First-principles data

formula	space group	functional	remark	result	experiment
Ta3CrAl2C2	P3m1, no. 156	SevenNet-l3i5 (machine-learned potential)	-	shear modulus (Hill average) 71.44 GPa; Young's modulus (Hill average) 189.6 GPa; elastic constant C11 269.8 GPa; elastic constant C12 144.3 GPa; elastic constant C13 129.4 GPa; elastic constant C33 302.1 GPa	-
LiHg2TlTe4	I-42m, no. 121	SG4	-	shear modulus (Hill average) 10.39 GPa; Young's modulus (Hill average) 27.98 GPa; elastic constant C11 37.97 GPa; elastic constant C12 26.27 GPa; elastic constant C13 26.19 GPa	-
CdHgTiSe4	I-4, no. 82	PET-MAD-S 1.6 (machine-learned potential)	-	shear modulus (Hill average) 12.97 GPa; Young's modulus (Hill average) 33.72 GPa; elastic constant C11 41.57 GPa; elastic constant C12 24.66 GPa; elastic constant C13 21.31 GPa; elastic constant C33 36.66 GPa	-
RbLi2AsCl6	R-3, no. 148	SevenNet-l3i5 (machine-learned potential)	-	shear modulus (Hill average) 6.46 GPa; Young's modulus (Hill average) 16.86 GPa; elastic constant C11 30.49 GPa; elastic constant C12 10.74 GPa; elastic constant C13 7.30 GPa; elastic constant C33 21.14 GPa	-
Cu3AlTe4	I-42m, no. 121	PET-OMAD-S (machine-learned potential)	-	shear modulus (Hill average) 9.26 GPa; Young's modulus (Hill average) 26.37 GPa; elastic constant C11 65.07 GPa; elastic constant C12 54.16 GPa; elastic constant C13 54.00 GPa; elastic constant C33 66.68 GPa	-
MgZnMo2O8	P2	CHGNet 0.3.0 (machine-learned potential)	-	shear modulus (Hill average) 25.16 GPa; Young's modulus (Hill average) 70.02 GPa; Poisson's ratio (Hill average) 0.391; longitudinal speed of sound in a polycrystal 5.332 km/s; transverse speed of sound in a polycrystal 2.252 km/s; elastic Debye temperature 336.6 K	-
Ti5Cr	Cmmm, no. 65	MACE-MPA-0 (machine-learned potential)	-	shear modulus (Hill average) 42.78 GPa; Young's modulus (Hill average) 115.3 GPa; Poisson's ratio (Hill average) 0.347; longitudinal speed of sound in a polycrystal 6.022 km/s; transverse speed of sound in a polycrystal 2.912 km/s; elastic Debye temperature 386.9 K	-
ErAlH6	R-3m	SevenNet-l3i5 (machine-learned potential)	-	shear modulus (Hill average) 37.40 GPa; Young's modulus (Hill average) 95.14 GPa; elastic constant C11 106.8 GPa; elastic constant C12 46.99 GPa; elastic constant C13 25.79 GPa; elastic constant C33 237.9 GPa	-
HfGeO4 (hafnium germanate)	Cmmm, no. 65	SevenNet-0 (machine-learned potential)	-	shear modulus (Hill average) 106.2 GPa; Young's modulus (Hill average) 271.9 GPa; Poisson's ratio (Hill average) 0.281; longitudinal speed of sound in a polycrystal 6.686 km/s; transverse speed of sound in a polycrystal 3.693 km/s; elastic Debye temperature 547.5 K	-
Al6C3N2	R-3m, no. 166	MACE-MPA-0 (machine-learned potential)	-	shear modulus (Hill average) 96.20 GPa; Young's modulus (Hill average) 246.7 GPa; elastic constant C11 337.5 GPa; elastic constant C12 144.5 GPa; elastic constant C13 90.72 GPa; elastic constant C33 372.9 GPa	-
Ag2Te	Cmcm	PET-OMAD-S (machine-learned potential)	-	shear modulus (Hill average) 9.68 GPa; Young's modulus (Hill average) 25.96 GPa; Poisson's ratio (Hill average) 0.341; longitudinal speed of sound in a polycrystal 2.295 km/s; transverse speed of sound in a polycrystal 1.128 km/s; elastic Debye temperature 129.0 K	Ag2Te (α, monoclinic, P21/c): Debye temperature = 150 K (80 K)
Nb4Cd3	I4/mmm	PET-OMat-S (machine-learned potential)	-	shear modulus (Hill average) 32.31 GPa; Young's modulus (Hill average) 86.80 GPa; elastic constant C11 137.2 GPa; elastic constant C12 116.1 GPa; elastic constant C13 67.38 GPa; elastic constant C33 97.75 GPa	-
GaAl2Sb3	P3m1, no. 156	PBEsol	-	shear modulus (Hill average) 29.67 GPa; Young's modulus (Hill average) 75.10 GPa; elastic constant C11 98.20 GPa; elastic constant C12 33.99 GPa; elastic constant C13 28.02 GPa	-
Ga2In4As3Sb3	P3m1	PET-OMAD-S+D3(BJ) (machine-learned potential)	-	shear modulus (Hill average) 20.98 GPa; Young's modulus (Hill average) 55.34 GPa; elastic constant C11 78.19 GPa; elastic constant C12 34.49 GPa; elastic constant C13 33.75 GPa; elastic constant C33 100.0 GPa	-
PbCdSeTe	P2/m, no. 10	PET-OMat-S (machine-learned potential)	-	shear modulus (Hill average) 17.35 GPa; Young's modulus (Hill average) 46.18 GPa; Poisson's ratio (Hill average) 0.331; longitudinal speed of sound in a polycrystal 3.043 km/s; transverse speed of sound in a polycrystal 1.530 km/s; elastic Debye temperature 165.4 K	-
SnGeO4	I-4	r2SCAN	-	shear modulus (Hill average) 11.19 GPa; Young's modulus (Hill average) 28.44 GPa; elastic constant C11 44.63 GPa; elastic constant C12 -0.93 GPa; elastic constant C13 17.47 GPa	-
Mn3Pd3Pt2Ni2	P4mm, no. 99	PET-OMat-S (machine-learned potential)	-	shear modulus (Hill average) 53.65 GPa; Young's modulus (Hill average) 144.4 GPa; elastic constant C11 221.0 GPa; elastic constant C12 102.8 GPa; elastic constant C13 143.8 GPa; elastic constant C33 183.3 GPa	-
NiLiAs	F-43m, no. 216	PET-OMat-S (machine-learned potential)	-	shear modulus (Hill average) 31.09 GPa; Young's modulus (Hill average) 82.85 GPa; elastic constant C11 120.9 GPa; elastic constant C12 63.16 GPa; elastic constant C44 32.67 GPa; Poisson's ratio (Hill average) 0.332	-
GeCoSi	Pnma, no. 62	PET-OMat-S (machine-learned potential)	-	shear modulus (Hill average) 51.67 GPa; Young's modulus (Hill average) 137.0 GPa; Poisson's ratio (Hill average) 0.326; longitudinal speed of sound in a polycrystal 5.584 km/s; transverse speed of sound in a polycrystal 2.836 km/s; elastic Debye temperature 395.0 K	-
Sc4RhCo2Cd	R-3m, no. 166	PET-OMat-S (machine-learned potential)	-	shear modulus (Hill average) 37.27 GPa; Young's modulus (Hill average) 99.42 GPa; elastic constant C11 147.2 GPa; elastic constant C12 82.47 GPa; elastic constant C13 73.03 GPa; elastic constant C33 145.6 GPa	-
Ti3Ga3Al2	Pmmm, no. 47	PET-OMAD-S (machine-learned potential)	-	shear modulus (Hill average) 66.18 GPa; Young's modulus (Hill average) 163.9 GPa; Poisson's ratio (Hill average) 0.238; longitudinal speed of sound in a polycrystal 5.909 km/s; transverse speed of sound in a polycrystal 3.463 km/s; elastic Debye temperature 460.5 K	-
Au5NiAs	P4/mmm, no. 123	HSE06	doubtful	shear modulus (Hill average) 22.12 GPa; Young's modulus (Hill average) 62.48 GPa; Poisson's ratio (Hill average) 0.412; longitudinal speed of sound in a polycrystal 3.144 km/s; transverse speed of sound in a polycrystal 1.216 km/s; elastic Debye temperature 157.4 K	-
LiCd2GaSe3S	Cc, no. 9	PET-OMat-S+D3(BJ) (machine-learned potential)	-	shear modulus (Hill average) 15.08 GPa; Young's modulus (Hill average) 40.58 GPa; highest zone-centre vibration of the computed cell 418.9 cm⁻¹; energy relative to the Cm order with 67% unlike pairs 33.06 meV/atom; Poisson's ratio (Hill average) 0.345; longitudinal speed of sound in a polycrystal 3.648 km/s	-
rutile HfO2	P42/mnm	WC	-	shear modulus (Hill average) 104.3 GPa; Young's modulus (Hill average) 272.2 GPa; elastic constant C11 284.3 GPa; elastic constant C12 210.4 GPa; elastic constant C13 161.3 GPa	HfO2 (P21/c): shear modulus = 109.2 GPa (powder, sonic resonance at room temperature); HfO2 (monoclinic, P21/c): Young's modulus = 240 GPa (298 K)
SnZnSe2	P3m1	PET-OMAD-S+D3(BJ) (machine-learned potential)	-	shear modulus (Hill average) 15.06 GPa; Young's modulus (Hill average) 39.36 GPa; elastic constant C11 71.77 GPa; elastic constant C12 35.13 GPa; elastic constant C13 16.93 GPa; elastic constant C33 42.19 GPa	-
TiPtNiHg	I-4m2, no. 119	SevenNet-0 (machine-learned potential)	doubtful: it relaxed to a cell whose proportions differ from the given one's by over 8%	shear modulus (Hill average) 35.11 GPa; Young's modulus (Hill average) 98.67 GPa; elastic constant C11 206.9 GPa; elastic constant C12 136.7 GPa; elastic constant C13 170.4 GPa; elastic constant C33 211.3 GPa	-
Co4PtCu	Pmm2, no. 25	SevenNet-0 (machine-learned potential)	-	shear modulus (Hill average) 51.52 GPa; Young's modulus (Hill average) 142.1 GPa; Poisson's ratio (Hill average) 0.379; longitudinal speed of sound in a polycrystal 4.778 km/s; transverse speed of sound in a polycrystal 2.111 km/s; elastic Debye temperature 311.3 K	-
Fe2Ga	P-3m1	PET-OMat-S (machine-learned potential)	-	shear modulus (Hill average) 56.62 GPa; Young's modulus (Hill average) 148.6 GPa; elastic constant C11 263.8 GPa; elastic constant C12 91.99 GPa; elastic constant C13 48.23 GPa; elastic constant C33 282.3 GPa	-
Na8Ba2Bi3Sb	Pm	PET-MAD-S 1.6 (machine-learned potential)	-	shear modulus (Hill average) 14.02 GPa; Young's modulus (Hill average) 34.19 GPa; Poisson's ratio (Hill average) 0.220; longitudinal speed of sound in a polycrystal 2.974 km/s; transverse speed of sound in a polycrystal 1.783 km/s; elastic Debye temperature 184.1 K	-
GeSi4	I41/amd	PBEsol	-	shear modulus (Hill average) 59.72 GPa; Young's modulus (Hill average) 146.4 GPa; elastic constant C11 176.4 GPa; elastic constant C12 31.95 GPa; elastic constant C13 58.49 GPa	Si0.8Ge0.2 (alloy, Fd-3m): Young's modulus = 141 GPa (polycrystal, n-type, ball milled, spark plasma sintered, nanoindentation)
Sc3Ag3MnSe8	R-3m, no. 166	PET-OMat-S (machine-learned potential)	-	shear modulus (Hill average) 8.57 GPa; Young's modulus (Hill average) 24.37 GPa; elastic constant C11 85.95 GPa; elastic constant C12 34.33 GPa; elastic constant C13 40.00 GPa; elastic constant C33 66.32 GPa	-
CaWS4	P2/c, no. 13	PET-MAD-S 1.6 (machine-learned potential)	-	shear modulus (Hill average) 24.09 GPa; Young's modulus (Hill average) 62.61 GPa; Poisson's ratio (Hill average) 0.299; longitudinal speed of sound in a polycrystal 4.368 km/s; transverse speed of sound in a polycrystal 2.337 km/s; elastic Debye temperature 276.9 K	-